KBiSn2O6 (P4/mmm); HSE06@PBE; computed Eg 3.4 eV
palladium(II) selenite (PdSeO3), ultrathin sheet; HSE06@PBE; computed Eg 2.7 eV
SiGe (R3m); GGA-PBE; computed Eg 0.5 eV [lab value: Si0.5Ge0.5 (alloy, amorphous): optical gap 1.45 eV (film, hydrogenated a-Si,Ge:H, about 50 at.% Ge, glow discharge, Tauc plot)]
InVP2I2 (Pm); GW (G0W0@PBEsol); computed Eg 0.3 eV
rhombohedral KNbO3 (R3m), +1% biaxial strain in the (0001) plane; GW (G0W0@PBEsol); computed Eg 4.2 eV
SnGe (C2/m); revTPSS; computed Eg 0.0 eV
MgZnO2 (R-3m); LDA; computed Eg 2.4 eV [lab value: Mg0.5Zn0.5O (alloy): band gap 4.5 eV (film)]
Pb3ZrSn2O9 (P4mm), with the lattice vectors of Pb3ZrTi2O9; AM05; computed Eg 2.2 eV
Li4InVO6 (Cm); LAK; computed Eg 2.9 eV
zirconium(IV) silicate (ZrSiO4) (P6_3mc); HSE06@PBE; computed Eg 6.5 eV [lab value: ZrSiO4 (body-centred tetragonal, I41/amd): band gap 6.5 eV (approximate)]
B5AlN6 (R3); HSE06; computed Eg 6.6 eV
Fe4Co3Ni (Pmm2), (010) in-plane biaxial strain of -1%; GGA-PBE; computed Eg 0.0 eV
Ge2HfSnO6 (P4/mmm); PW91; computed Eg 1.4 eV
Ag2TaSbO6 (R-3); LAK; computed Eg 2.4 eV
Cd3STe2 (P3m1); HSE06@PBE; computed Eg 0.9 eV
SnGe3O8 (Immm), +2.4% axial strain in the [010] direction; HSE06@PBE; computed Eg 2.9 eV
Ge4SSe3 (Pm), (001) in-plane biaxial strain of +1%; LDA; computed Eg 0.9 eV [lab value: GeS0.25Se0.75 (alloy, Pnma): band gap 1.27 eV (nanostructure, diffuse reflectance)]
hexagonal trilithium phosphide; HSE06@PBE; computed Eg 1.3 eV
HfZrNbN3 (P3m1), +3% axial strain in the [0001] direction; r²SCAN; computed Eg 0.0 eV
Li2CSe3 (P6_3/mcm); AM05; computed Eg 0.0 eV
CaZn2P2 (P-3m1), -1% axial strain in the [0001] direction; HSE06@PBE; computed Eg 1.5 eV
CoNiGeSi (P2_1/m); GGA-PBEsol; computed Eg 0.0 eV
CdO, sheet, -2.4% biaxial strain in its plane; HSE06; computed Eg 1.0 eV
hafnium(IV) silicate (HfSiO4) (F-43m); GW (G0W0@PBE); computed Eg 6.9 eV [lab value: HfSiO4 (amorphous): band gap 6.0 eV]
Ga4AsP3 (P-43m), +2.4% uniaxial strain along [110], other dimensions held; HSE06@PBE; computed Eg 1.7 eV [lab value: GaP0.75As0.25 (alloy, F-43m): band gap 2.12 eV (300 K, indirect, single-crystal epitaxial film, optical measurement)]
HfGeTi2O8 (Pmm2); r²SCAN+rVV10; computed Eg 2.8 eV
Ti2Nb3CN4 (Immm); GGA-PBEsol; computed Eg 0.0 eV
B6N5As (Cm); GGA-PBEsol (remark: doubtful: two programs disagree under PBEsol); computed Eg 0.3 eV
dicalcium stannide (Ca2Sn) (P6_3/mmc), with the lattice vectors of Ca2Ge; PBE+SOC; computed Eg 0.0 eV [lab value: unstrained Ca2Sn (PbCl2 type, Pnma): band gap 0.9 eV]
CdSnO2 (P4mm), with the lattice vectors of MgSnO2; LDA; computed Eg 0.4 eV
MgCd3Zn4O8 (P3m1); GGA-PBEsol; computed Eg 0.3 eV
La4PbSb2 (I-42d), +2.4% biaxial strain in the (001) plane; RPBE; computed Eg 0.0 eV